Computed values

## Fe-Co-Pt compound FeCo6Pt7 (P4/mmm, No. 123)
EAM (force field) results
Hill shear modulus: 65.14 GPa
VRH Young's modulus: 178.7 GPa
C11: 342.5 GPa
C12: 162.9 GPa
C13: 209.0 GPa
C33: 253.8 GPa

## Fe6PtPd (P4/mmm)
PET-OMat-S (machine-learned potential) results
Hill shear modulus: 35.61 GPa
VRH Young's modulus: 97.53 GPa
C11: 144.5 GPa
C12: 112.8 GPa
C13: 117.0 GPa
C33: 137.2 GPa

## HT-LiCoO2
MACE-MPA-0 (machine-learned potential) results
Hill shear modulus: 62.14 GPa
VRH Young's modulus: 163.2 GPa
C11: 290.5 GPa
C12: 114.4 GPa
C13: 70.36 GPa
C33: 235.9 GPa
experiment: shear modulus = 80 GPa (pulse-echo ultrasound), Young's modulus = 191 GPa (nanoindentation)

## La2YAlO6 (R-3)
SevenNet-l3i5 (machine-learned potential) results
Hill shear modulus: 52.39 GPa
VRH Young's modulus: 139.9 GPa
C11: 248.3 GPa
C12: 109.1 GPa
C13: 84.15 GPa
C33: 229.2 GPa

## Y2AlN3 (yttrium aluminum nitride) (Immm, No. 71)
SevenNet-l3i5+D3(BJ) (machine-learned potential) results
Hill shear modulus: 90.86 GPa
VRH Young's modulus: 231.2 GPa

## cubic AlN (F-43m, No. 216)
PBEsol results
Hill shear modulus: 117.3 GPa
VRH Young's modulus: 294.0 GPa
C11: 282.6 GPa
C12: 157.2 GPa
C44: 178.1 GPa
experiment: AlN (P63mc): shear modulus = 128 GPa (isotropic average), Young's modulus = 320 GPa (ceramic)

## Al3As2Sb (Cm)
SevenNet-0 (machine-learned potential) results
Hill shear modulus: 25.29 GPa
VRH Young's modulus: 66.58 GPa
Poisson's ratio (Hill): 0.316
calculated Vickers hardness (empirical relation): 3.819 GPa
aggregate compressional wave velocity VP: 4.954 km s⁻¹
transverse elastic wave velocity in the polycrystal: 2.569 km s⁻¹

## HfZrNbN3 (hafnium zirconium niobium nitride) (P-3m1, No. 164)
PET-OMat-S (machine-learned potential) results
Hill shear modulus: 122.2 GPa
VRH Young's modulus: 316.4 GPa
C11: 410.1 GPa
C12: 162.3 GPa
C13: 200.4 GPa
C33: 366.1 GPa

## ZrSiO4 (F-43m, No. 216)
SevenNet-0 (machine-learned potential) results
Hill shear modulus: 19.31 GPa
VRH Young's modulus: 54.65 GPa
C11: 125.3 GPa
C12: 98.45 GPa
C44: 24.60 GPa
Poisson's ratio (Hill): 0.415
experiment: ZrSiO4 (phase not stated): shear modulus = 109 GPa (isotropic average); ZrSiO4 (zircon, I41/amd): Young's modulus = 207 GPa (ceramic, 5-15% porosity), Poisson's ratio = 0.25 (298 K)

## WMo3O8 (tungsten molybdenum oxide) (R-3, No. 148)
MACE-MPA-0 (machine-learned potential) results
Hill shear modulus: 94.55 GPa
VRH Young's modulus: 250.0 GPa
C11: 391.0 GPa
C12: 188.4 GPa
C13: 154.1 GPa
C33: 342.6 GPa

## InPO4 (P3_121, No. 152)
SevenNet-0 (machine-learned potential) results
Hill shear modulus: 13.65 GPa
VRH Young's modulus: 34.05 GPa
C11: 31.74 GPa
C12: 12.38 GPa
C13: 15.31 GPa
C33: 63.20 GPa

## GePb2C2Sn (P3m1, No. 156)
PET-MAD-S 1.6 (machine-learned potential) results
Hill shear modulus: 14.90 GPa
VRH Young's modulus: 41.55 GPa
C11: 127.0 GPa
C12: 48.32 GPa
C13: 45.05 GPa
C33: 77.44 GPa

## NaCuO (sodium copper oxide) (P4/mmm, No. 123)
PBEsol results
Hill shear modulus: 37.60 GPa
VRH Young's modulus: 94.65 GPa
frequency of the highest optical mode at Γ in the computed cell: 776.5 cm-1
Poisson's ratio (Hill): 0.259
aggregate compressional wave velocity VP: 5.340 km s⁻¹
transverse elastic wave velocity in the polycrystal: 3.047 km s⁻¹

## Nb3TiO8 (Cmmm)
MACE-MPA-0 (machine-learned potential) results
Hill shear modulus: 82.00 GPa
VRH Young's modulus: 219.7 GPa

## AlCu2InO4 (aluminum copper indium oxide) (P2/m, No. 10)
MACE-MPA-0 (machine-learned potential) results
Hill shear modulus: 52.22 GPa
VRH Young's modulus: 139.2 GPa
Poisson's ratio (Hill): 0.333
aggregate compressional wave velocity VP: 6.085 km s⁻¹
transverse elastic wave velocity in the polycrystal: 3.045 km s⁻¹
Debye temperature from elastic wave velocities: 440.9 K

## SnSi5 (tin silicide) (P31m, No. 157)
PET-OMat-S (machine-learned potential) results
Hill shear modulus: 48.15 GPa
VRH Young's modulus: 118.9 GPa
C11: 141.9 GPa
C12: 46.25 GPa
C13: 31.95 GPa
C33: 168.1 GPa

## AlBNAs (P3m1, No. 156)
PBEsol results
Hill shear modulus: 102.2 GPa
VRH Young's modulus: 250.7 GPa
C11: 335.3 GPa
C12: 77.92 GPa
C13: 52.00 GPa

## TaCrAlC (tantalum chromium aluminum carbide) (P6_3mc, No. 186)
MACE-MPA-0 (machine-learned potential) results
Hill shear modulus: 116.5 GPa
VRH Young's modulus: 291.3 GPa
C11: 338.6 GPa
C12: 120.4 GPa
C13: 119.7 GPa
C33: 351.0 GPa

## TaNb3N4 (Pmm2)
PET-OMAD-S (machine-learned potential) results
Hill shear modulus: 188.1 GPa
VRH Young's modulus: 466.4 GPa
Poisson's ratio (Hill): 0.240
aggregate compressional wave velocity VP: 7.404 km s⁻¹
transverse elastic wave velocity in the polycrystal: 4.331 km s⁻¹
Debye temperature from elastic wave velocities: 649.3 K

## ZrSiC2 (P6_3mc, No. 186)
PET-OMat-S (machine-learned potential) results
Hill shear modulus: 55.22 GPa
VRH Young's modulus: 148.7 GPa
C11: 261.6 GPa
C12: 98.86 GPa
C13: 123.2 GPa
C33: 242.4 GPa

## Hf2TiCN2 (Imm2, No. 44)
PET-OMat-S (machine-learned potential) results
Hill shear modulus: 157.0 GPa
VRH Young's modulus: 388.2 GPa
Poisson's ratio (Hill): 0.236
aggregate compressional wave velocity VP: 6.469 km s⁻¹
transverse elastic wave velocity in the polycrystal: 3.802 km s⁻¹
Debye temperature from elastic wave velocities: 558.5 K

## SrGa2P2 (strontium gallium phosphide) (P6_3/mmc, No. 194), lattice parameters set to CaGa2P2 values
PBE results
Hill shear modulus: 47.71 GPa
VRH Young's modulus: 118.9 GPa
C11: 142.4 GPa
C12: 47.53 GPa
C13: 45.51 GPa
C33: 139.6 GPa

## B1 InN, lattice parameters set to HfN values
PBEsol results
Hill shear modulus: 136.6 GPa
VRH Young's modulus: 350.6 GPa
C11: 453.6 GPa
C12: 178.6 GPa
C44: 135.9 GPa

## ZrWNbC3 (zirconium tungsten niobium carbide) (P3m1, No. 156)
PET-OMAD-S (machine-learned potential) results
Hill shear modulus: 156.6 GPa
VRH Young's modulus: 396.4 GPa
C11: 473.8 GPa
C12: 167.4 GPa
C13: 204.8 GPa
C33: 439.0 GPa